Calculated properties

We ran r2SCAN+U on Cl4 F2 Rb2 U1 (C2/m) (remark: the magnetic order is undecided) and found that its site magnetic moment (max.) is 1.60 Bohr magnetons, its magnetization is 0.09 T and its ferromagnetic stabilization energy relative to the lowest competing magnetic order is 0.0 meV per magnetic atom.

When C2 Nb4 Ni1 S4 (P2/m) is calculated with DFT-r2SCAN, the site magnetic moment (max.) is 1.13 Bohr magnetons, the magnetization is 0.00 T, the absolute spin polarisation at the Fermi level is 0.0 % and the ferromagnetic stabilization energy relative to the lowest competing magnetic order is -4 meV per magnetic atom.

When As2 Ba1 Cr2 (I4/mmm) is calculated with DFT-PBE, the site magnetic moment (max.) is 2.54 Bohr magnetons, the magnetization is 0.00 T, the absolute spin polarisation at the Fermi level is 0.0 % and the ferromagnetic stabilization energy relative to the lowest competing magnetic order is -121 meV per magnetic atom. In experiments on As2 Ba1 Cr2 (I4/mmm), the ordered moment is 1.88 μB (ThCr2Si2 type tetragonal, for Cr, 2 K, powder neutron diffraction).

We ran r2SCAN+U on Cr1 Cu2 O5 (I41/a) and found that its site magnetic moment (max.) is 0.58 Bohr magnetons, its magnetization is 0.00 T and its ferromagnetic stabilization energy relative to the lowest competing magnetic order is -18 meV per magnetic atom.

We ran DFT-r2SCAN on Fe2 Na2 Ni3 O10 (C2) and found that its site magnetic moment (max.) is 3.78 Bohr magnetons, its magnetization is 0.00 T and its ferromagnetic stabilization energy relative to the lowest competing magnetic order is -47 meV per magnetic atom.

When BiCoO3 (Pcca) is calculated with DFT-r2SCAN, the site magnetic moment (max.) is 2.66 Bohr magnetons, the magnetization is 0.00 T and the ferromagnetic stabilization energy relative to the lowest competing magnetic order is -175 meV per magnetic atom. Experiment gives BiCoO3 (tetragonal, P4mm) an ordered moment of 2.93 μB (for Co, 300 K).

When Te1 Ti3 (I-4) is calculated with DFT-r2SCAN, the site magnetic moment (max.) is 0.11 Bohr magnetons, the magnetization is 0.03 T, the absolute spin polarisation at the Fermi level is 10 % and the ferromagnetic stabilization energy relative to the lowest competing magnetic order is 1 meV per magnetic atom.

When F6 Na1 V2 (P4/nbm) is calculated with DFT-r2SCAN, the site magnetic moment (max.) is 1.86 Bohr magnetons, the magnetization is 0.49 T and the ferromagnetic stabilization energy relative to the lowest competing magnetic order is 1 meV per magnetic atom.

When Co3 Rh2 Y1 (P6/mmm) is calculated with DFT-PBE, the site magnetic moment (max.) is 1.77 Bohr magnetons, the magnetization is 0.77 T, the absolute spin polarisation at the Fermi level is 53 % and the ferromagnetic stabilization energy relative to the lowest competing magnetic order is 25 meV per magnetic atom.

We ran DFT-r2SCAN on Cu2NiO3 (C2/c) and found that its site magnetic moment (max.) is 1.53 Bohr magnetons and its magnetization is 0.00 T.

When Cl1 F2 Fe1 (I41/amd) is calculated with r2SCAN+U, the site magnetic moment (max.) is 3.99 Bohr magnetons, the magnetization is 0.00 T and the ferromagnetic stabilization energy relative to the lowest competing magnetic order is -102 meV per magnetic atom.

When ordered Na0.5Li0.5NiF3 (R3) is calculated with r2SCAN+U, the site magnetic moment (max.) is 1.74 Bohr magnetons, the magnetization is 0.00 T and the ferromagnetic stabilization energy relative to the lowest competing magnetic order is -31 meV per magnetic atom.

When Fe1 Ge2 Hf1 Ru4 (R-3m) is calculated with r2SCAN+rVV10, the site magnetic moment (max.) is 3.26 Bohr magnetons, the magnetization is 0.42 T, the absolute spin polarisation at the Fermi level is 81 % and the ferromagnetic stabilization energy relative to the lowest competing magnetic order is 33 meV per magnetic atom.

We ran DFT-r2SCAN on Al1 Ca1 Mn1 (Imma) and found that its site magnetic moment (max.) is 3.96 Bohr magnetons, its magnetization is 0.00 T, its absolute spin polarisation at the Fermi level is 0.0 % and its ferromagnetic stabilization energy relative to the lowest competing magnetic order is -43.1 meV per magnetic atom.

We ran r2SCAN+U on Sr2NiWO6 (P2) and found that its site magnetic moment (max.) is 1.63 Bohr magnetons, its magnetization is 0.00 T and its ferromagnetic stabilization energy relative to the lowest competing magnetic order is -68 meV per magnetic atom. Experimentally, Sr2NiWO6 (tetragonal B-site ordered double perovskite, I4/m) has an ordered moment of 1.9 μB (for Ni, 1.5 K, neutron powder diffraction).

We ran DFT-r2SCAN on B2 Eu1 F2 O3 (Pmn21) (remark: the magnetic order is undecided) and found that its site magnetic moment (max.) is 6.82 Bohr magnetons, its magnetization is 1.05 T and its ferromagnetic stabilization energy relative to the lowest competing magnetic order is 0.0 meV per magnetic atom.